How well do first-principles methods describe VS2 (P-3m1)?

Lattice constant a
- calculated, rev-vdW-DF2: 3.166 Å
- calculated, PBE+D3(BJ): 3.139 Å
- lab: 3.23 Å
- lab: 3.221 Å (octahedral coordination)
- lab: 3.22 Å
- lab: 3.29 Å (octahedral, metal-rich sample)

Lattice constant c
- calculated, PBE+D3(BJ): 5.608 Å
- calculated, rev-vdW-DF2: 5.759 Å
- lab: 5.75 Å
- lab: 5.709 Å (powder, 5 K, synchrotron X-ray diffraction)

Highest zone-center phonon (calculated without LO-TO splitting)
- calculated, rev-vdW-DF2: 430.3 cm⁻¹
- calculated, vdW-DF-cx: 437.8 cm⁻¹
- calculated, LDA: 450.5 cm⁻¹
- calculated, rVV10: 414.4 cm⁻¹
- calculated, PBE+D3(BJ): 449.7 cm⁻¹
- calculated, vdW-DF-C09: 441.4 cm⁻¹
- calculated, r²SCAN+rVV10: 449 cm⁻¹
- lab: 390 cm⁻¹ (powder, 5 K, far-infrared absorption in a CsI pellet)